Simulation summary

r²SCAN gives V<sub>8</sub>Ga<sub>4</sub>B<sub>3</sub>C (R3m) a calculated density of 6.210 g/cm^3, an average nearest-neighbour interatomic distance of 2.202 angstrom, an a-axis lattice constant of 5.879 angstrom, a unit-cell edge length c of 19.58 angstrom, a mean nearest-neighbour (NN) distance of carbon for a coordination number of 6 of 2.021 angstrom and a mean nearest-neighbour (NN) distance of boron for a coordination number of 6 of 2.066 angstrom.

GGA-PBEsol predicts that the point defect V<sub>Cd</sub><sup>×</sup> (site 1 of 2) in Cd<sub>2</sub>AlBiO<sub>6</sub> (R3) (40-atom cell) has a net spin magnetic moment per cell of 2 Bohr magnetons and a max. atomic spin moment m<sub>s</sub> of 0.142 Bohr magnetons.

r²SCAN predicts that the point defect V<sub>Ba</sub><sup>×</sup> (site 1 of 2) in Ba<sub>3</sub>NbFe<sub>2</sub>O<sub>9</sub> (P-3m1) (30-atom cell) has an average displacement of first-nearest-neighbor atoms away from the defect site of 0.023 angstrom and a maximum displacement of a host atom from its unrelaxed position of 0.157 angstrom.

mBEEF gives the HfMoSi<sub>4</sub>(110) surface (P4/mmm) (9.1 Å film) a WF of 4.2 eV.

r²SCAN predicts that the point defect Ti<sub>Hf</sub> in Hf<sub>2</sub>Ga<sub>2</sub>Al (P4/mbm) (1 in 16) has an a-axis lattice constant of 6.635 angstrom, a unit-cell edge length c of 3.998 angstrom, a mean distance between the dopant and its 15 nearest neighbours of 3.089 angstrom and a volume change per atom of -0.517 %.

r²SCAN predicts that CoPd (P-6m2) has a density of states N(E) averaged over approximately E<sub>F</sub> ± 0.4 eV of 0.860 states/eV per atom, an electron spin polarization in an energy window around E<sub>F</sub> of -68.47 % and a max. atomic spin moment m<sub>s</sub> of 2.251 Bohr magnetons. When CoPd (alloy, Fm-3m) is measured, the ordered moment is 2 μB (for Co, neutron diffuse scattering).

r²SCAN gives ordered Sc<sub>0.5</sub>In<sub>1.5</sub>ZnN (Amm2) a mean atomic volume of 17 Å3/atom.

r²SCAN predicts that the point defect Ge<sub>In</sub> (next to 2 Ir) in BaIrIn<sub>4</sub> (Pmma) (1 in 16) has a density of states N(E) averaged over approximately E<sub>F</sub> ± 0.4 eV of 0.288 states/eV per atom.

rev-vdW-DF2 gives the NbW<sub>3</sub>Mo(010) surface (Fmm2) (4.5 Å film) a WF of 4.9 eV.

r2SCAN+SOC predicts that NbSi<sub>2</sub>C<sub>3</sub> (Imm2) has a mean atomic volume of 12 Å3/atom.

MACE-MPA-0 (machine-learned potential) predicts that Hf<sub>4</sub>AuGeN<sub>2</sub> (P-6m2) has a mean atomic volume of 16 Å3/atom.

DFT-LDA gives Br substituting for O (next to 1 Sn) in Ruddlesden-Popper Ba2SnO4 (I4/mmm) (1 in 20) (remark: doubtful: it includes the strain energy of another functional's geometry) a ΔE<sub>sub</sub> of 3.8 eV.

GGA-PBEsol gives the point defect Ti<sub>Ta</sub> in Ta<sub>3</sub>Co (Pm-3n) (1 in 24) a density of states N(E) averaged over approximately E<sub>F</sub> ± 0.4 eV of 0.749 states/eV per atom.

r²SCAN predicts that tetragonal potassium manganese fluoride (I4/mcm) (remark: not the ground state) has a net magnetic moment μ of 1.0 Bohr magnetons per atom.

PET-MAD-S 1.6 (machine-learned potential) predicts that the point defect Sn<sub>Sb</sub> (4-fold site) in Sr<sub>2</sub>Ir<sub>4</sub>InSb<sub>3</sub> (C222) (1 in 9) has a ΔE<sub>sub</sub> of 0.1 eV.

HISS predicts that ordered Al<sub>2</sub>Zr<sub>0.5</sub>Ti<sub>0.5</sub>O<sub>5</sub> (Amm2) has a calculated maximum gap around the Fermi energy of 5.817 eV and a calculated gap between the highest occupied and lowest unoccupied levels of 5.817 eV.

GGA-PBEsol predicts that the point defect Fe<sub>Ru</sub> (site 3 of 3) in Ru<sub>3</sub>Rh<sub>2</sub>Co<sub>5</sub> (P3m1) (11.1% Fe) (remark: doubtful) has a density of states N(E) averaged over approximately E<sub>F</sub> ± 0.4 eV of 1.163 states/eV per atom, an electron spin polarization in an energy window around E<sub>F</sub> of -5.19 %, a net spin magnetic moment per cell of 16.87 Bohr magnetons and a max. atomic spin moment m<sub>s</sub> of 1.998 Bohr magnetons.

r2SCAN+D3(BJ) predicts that the point defect Sn<sub>S</sub><sup>×</sup> (next to 1 Pt and 2 Sn) in SnPtS<sub>2</sub>Te<sub>2</sub> (Pm) (24-atom cell) has an average displacement of first-nearest-neighbor atoms away from the defect site of 0.016 angstrom and a maximum displacement of a host atom from its unrelaxed position of 0.206 angstrom.

optPBE-vdW predicts that the V<sub>3</sub>WRu<sub>2</sub>(010) surface (Cmmm) (19.1 Å film) (remark: doubtful: it includes the strain energy of another functional's geometry) has an E<sub>surf</sub> of 2.9 J/m².

SOGGA predicts that the point defect Sb<sub>S</sub> (site 4 of 4) in MgCd<sub>5</sub>S<sub>6</sub> (R3) (16.7% Sb) (remark: doubtful) has a net spin magnetic moment per cell of 0.401 Bohr magnetons and a max. atomic spin moment m<sub>s</sub> of 0.094 Bohr magnetons.

MGGAC gives the Au<sub>2</sub>GeSb(100) surface (Pmmn) (12.5 Å film) a density of states N(E) averaged over approximately E<sub>F</sub> ± 0.2 eV of 0.403 states/eV per atom.

HISS gives the point defect Au<sub>Ni</sub> in NiAgCu<sub>2</sub> (P4/mmm) (1 in 8) a density of states N(E) averaged over approximately E<sub>F</sub> ± 0.4 eV of 0.257 states/eV per atom.

HLE16 gives a neutral Te vacancy (site 1 of 4) in AsTe2 (P21) (36-atom cell) a calculated gap between the highest occupied and lowest unoccupied levels of 0.097 eV.

optB88-vdW gives the point defect V<sub>Se</sub><sup>×</sup> (next to 2 Hf and 1 Sn) in a sheet of HfSn<sub>2</sub>S<sub>2</sub>Se<sub>4</sub> (27-atom cell, from the pure elements) (remark: doubtful: it includes the strain energy of another functional's geometry) a defect formation enthalpy ΔH<sub>f</sub> of 1.4 eV.